## Ca5PdAg4 (P4/mmm), (101) surface plane, film thickness 10.6 Å
PBEsol results
theoretical band gap: 0.00 eV

## Ag4SnSb (P4/mmm), (110) surface, 7.8 Å film
HSE06 results
theoretical band gap: 0.00 eV

## InGaN2 (Pmc21), (100) surface, 8.3 Å film
HSE06 results
theoretical band gap: 1.69 eV
expt.: In0.5Ga0.5N (alloy, wurtzite, P63mc): band gap = 1.75 eV (film, 295 K, optical absorption)

## Hf2CoAu (P21/m), (010) surface, 8.3 Å film
HISS results
theoretical band gap: 0.00 eV

## Rh6CrReAs8 (Cm)
HSE06 results
theoretical band gap: 0.00 eV

## Ti2PdSi2 (P4/mbm)
HSE06 results
theoretical band gap: 0.00 eV

## TlF (Pmmn), (010) surface, 8.9 Å film
r2SCAN results
theoretical band gap: 3.31 eV

## In2AlN3 (I-4m2), (100) surface, 8.4 Å film
HSE06 results
theoretical band gap: 1.55 eV